Simulation summary

| crystal | symmetry | case | functional | result | expt. |
|---|---|---|---|---|---|
| AlNb₃O₆ | P6₃22, no. 182 | - | r2SCANh | formation energy from the elements -2.73 eV per atom | - |
| Ni₄Be₃Si₂ | R3̄m, no. 166 | (011̄2) facet, spin polarisation off | GGA-PBEsol | WF 4.47 eV | - |
| SnGeTe₂ | Pm, no. 6 | - | HSE06 hybrid DFT | theoretical smallest direct gap 0.25 eV | - |
| InSn₂SbO₈ | C2/m, no. 12 | - | r2SCAN meta-GGA | pressure derivative of the average refractive index (dn/dP) -5.01 10⁻³ per GPa; maximum stress-optic coefficient 6.71 per TPa; maximum acousto-optical figure of merit n⁶p²/(ρv³) for longitudinal sound waves 3.71 10⁻¹⁵ s³/kg; largest Brillouin scattering figure of merit n⁷p²/ρv 308.3 10⁻⁹ m² s/kg | - |
| HgSn₈ | Pmm2, no. 25 | (100) facet | r2SCAN+rVV10 | WF 4.24 eV | - |
| Cs₄Zn₇Ga₃Sb₁₃ | R3c, no. 161 | - | r2SCAN meta-GGA | bulk modulus K 41 GPa | - |
| Ca₅Y₂Te₇ | I4/mmm, no. 139 | - | r2SCAN+rVV10 | theoretical E_g 0.00 eV | - |
| Sc₈Hf₃TaN₁₂ | P6₃/mmc, no. 194 | - | r2SCAN meta-GGA | net magnetic moment μ 0.00 μB per atom | - |
| CsGaSb₃As | Pnma, no. 62 | temperature: 600, bands: hse06, carriers: electrons, doping: 19 | phonons at Γ and the response to a field (r2SCAN+rVV10) | static dielectric constant used in AMSET 12.3; effective POP energy 14 meV | - |
| Na₅Mn₂GaF₁₂ | P1̄, no. 2 | - | r2SCAN+U | volumetric mass density 3.49 g cm⁻³; formation energy ΔE_cp relative to the most competing phases 34 meV/atom | - |
| TeO₂ | P3₂21, no. 154 | - | HSE06 hybrid DFT | theoretical E_g 3.73 eV | TeO2 (P41212): optical gap = 3.69 eV (from a Tauc plot for an indirect gap, at room temperature, by diffuse reflectance, on a powder) |
| LiAsO₃ | R3c, no. 161 | - | r2SCAN meta-GGA | formation energy from the elements -1.57 eV per atom | - |
| PbSn₂GeTe₄ | Cm, no. 8 | - | r2SCAN+rVV10 | volume 31.4 Å3/atom | - |
| Y₂TaIr₂PtSb₃ | I4̄m2, no. 119 | - | Meep, on r2SCAN with the gap of HSE06 | wire-grid polarisation extinction ratio for 365 nm light 45.6 dB; optical transmission through the wire-grid polarizer (WGP) at 365 nm 61 % | - |
| Na4Pt2O | I4/mmm | (103) surface | r2SCAN meta-GGA | E_surf 0.57 J/m^2 | - |
| CuNbO₃F | P1̄, no. 2 | element: Cu | r2SCAN+U+V | mean U_LR (r2SCAN) 7.40 eV; r2SCAN linear-response inter-site V averaged over the ligands 1.23 eV | - |